| Crystal | Space group | Case | Method | Remark | Result | measured |
|---|---|---|---|---|---|---|
| famatinite Cu3S4Sb | No. 121 | +2% equibiaxial strain in (001), other strain components zero | PBEsol | - | electronic density of states near the Fermi level (within about 0.2 eV) 0.301 states/eV per atom; strain energy 7.511 meV atom⁻¹; mean in-plane stress σ∥ (positive = tensile) 3.167 GPa | - |
| cadmoselite (cadmium selenide) | - | - | r²SCAN | - | calculated Eg (direct) 1.088 eV | band gap 1.75 eV (n-type) |
| TiMo | Cmmm | +1% uniaxial strain along [010] | EAM (force field) | doubtful: it relaxed to a cell whose proportions differ from the given one's by over 8% | strain energy 1.125 meV atom⁻¹; tension-positive uniaxial stress 2.182 GPa | - |
| wurtzite lithium fluoride | - | - | PBE | - | cell volume per atom 10 Å3/atom | LiF (Fm-3m): volume 8.17 Å³/atom (diffraction) |
| cesium bromide | No. 221 | at the lattice parameters of CsCl | PBE+D3(BJ) | without LO-TO splitting | top zone-centre optical mode 92 cm-1 | unstrained CsBr (Pm-3m): highest zone-centre phonon 76.39 cm⁻¹ (measured phonon dispersion) |
| CuNaO | No. 123 | - | PBE | - | formation energy per atom -0.9 eV/atom | - |
| PbNiAsO4 | P-1 | - | PBE+U | - | unit-cell parameter a 4.907 Å; b lattice parameter 5.921 Å; c 8.954 Å | - |
| silver bromide | No. 63 | - | PET-OMAD-S (machine-learned potential) | - | cell volume per atom 22 Å3/atom | AgBr (Fm-3m): volume 24.07 Å³/atom (diffraction) |
| ZnTa2O6 | P42/mnm | - | PET-OMat-S (machine-learned potential) | - | cell volume per atom 12 Å3/atom | ZnTa2O6 (Pbcn): volume 11.32 Å³/atom (diffraction) |
| Hf2S2Se6TiZr | No. 8 | +0.75% equibiaxial strain in (100) | r2SCAN+D3(BJ) | - | longest Hf–neighbour distance in the first coordination sphere 2.666 Å; relative change in the (100) interplanar spacing -0.352 % | - |
| Al3PAs2 | P3m1 | - | GW (G0W0@LDA) | - | calculated Eg 1.9 eV | - |
| Ta3NbS4Se4 | P3m1 | - | PBEsol | doubtful | electronic density of states near the Fermi level (within about 0.4 eV) 0.655 states/eV per atom | - |
| CaCu3O12Os4 | No. 204 | - | PBEsol | - | electronic density of states near the Fermi level (within about 0.4 eV) 0.790 states/eV per atom; spin polarization near the Fermi level 1.04 %; largest single-site spin moment (m_max) 0.151 Bohr magnetons | - |
| Cu3GaIn2Se6 | No. 115 | -0.5% equibiaxial strain in (001) | PBE0 | - | calculated Eg 1.5 eV | - |
| HZO | No. 88 | - | LAK | doubtful: it includes the strain energy of another functional's geometry | relative energy E_rel (reference: Pc structure) 38.94 meV atom⁻¹ | - |
| O6SnSr2Ti | No. 87 | uniaxially strained by +0.75% along [001] | rigid-ion Morse (force field) | doubtful | strain energy 0.439 meV atom⁻¹; tension-positive uniaxial stress 1.411 GPa | - |
| GeSi2 | Cm | - | GFN1-xTB (tight binding) | - | arithmetic mean of the Voigt and Reuss shear moduli 42.02 GPa; VRH-averaged elastic modulus E 107.3 GPa | - |
| As3In2NSc2 | No. 139 | - | r²SCAN | - | cell volume per atom 20 Å3/atom | - |
| TaTe4W | - | atomically thin sheet, in-plane strain: -1.5%, biaxial | RPBE | - | electronic density of states near the Fermi level (within about 0.2 eV) 0.244 states/eV per atom | - |
| CdHg3MgTe5 | No. 44 | - | PBEsol | - | bulk modulus K 40 GPa | - |
| Al4GaN6Y | No. 8 | - | HSE06 | - | calculated Eg 4.1 eV | - |
| N2Nb3 | No. 166 | +2% equibiaxial strain in (0001) | PBE | - | relative change in the (0001) interplanar spacing -1.788 % | - |
| alumina | No. 148 | - | GW (G0W0@PBE) | - | calculated Eg (direct) 8.611 eV | Al2O3 (hR10, R-3c): band gap 8.7 eV (ceramic, >99% purity) |
| Co2PtPd | Pmmm | +1.5% biaxial strain in the (001) plane, other dimensions held | PBEsol | - | electronic density of states near the Fermi level (within about 0.2 eV) 1.204 states/eV per atom; Fermi velocity averaged over the Fermi surface 3.019 10⁵ m/s; spin polarization near the Fermi level -69.24 %; largest single-site spin moment (m_max) 1.879 Bohr magnetons; mean in-plane stress σ∥ (positive = tensile) 7.461 GPa | - |